| compound | symmetry | system | method | remark | result | experimental value |
|---|---|---|---|---|---|---|
| tetragonal Si3Ta5 | - | biaxial ε∥ = -1%, (110) plane | DFT-r2SCAN | - | density of states within about 0.4 eV of the Fermi level 0.335 states/eV per atom; energy relative to the unstrained cell 4.535 meV/atom; mean in-plane stress, positive in tension -4.645 GPa | - |
| AgAl5Te8 | F-43m | - | optB88-vdW | doubtful: it includes the strain energy of another functional's geometry | formation energy -0.4 eV/atom | - |
| C3GeO8 | C2 | biaxial ε∥ = +1.5%, (001) plane | DFT-PBEsol | - | volume 9 Å³/atom | - |
| alpha-Sc | - | - | MACE-MPA-0 (machine-learned potential) | - | elastic constant C44 28.55 GPa; Poisson's ratio (Hill average) 0.210; longitudinal speed of sound in a polycrystal 5.019 km/s; transverse speed of sound in a polycrystal 3.042 km/s; elastic Debye temperature 345.5 K | C44 = 27.7 GPa (single crystal), Poisson's ratio = 0.279 (α), longitudinal speed of sound = 5.57 km/s (polycrystal, transducer transit time), transverse speed of sound = 3.07 km/s (polycrystal, transducer transit time), Debye temperature = 345.3 K |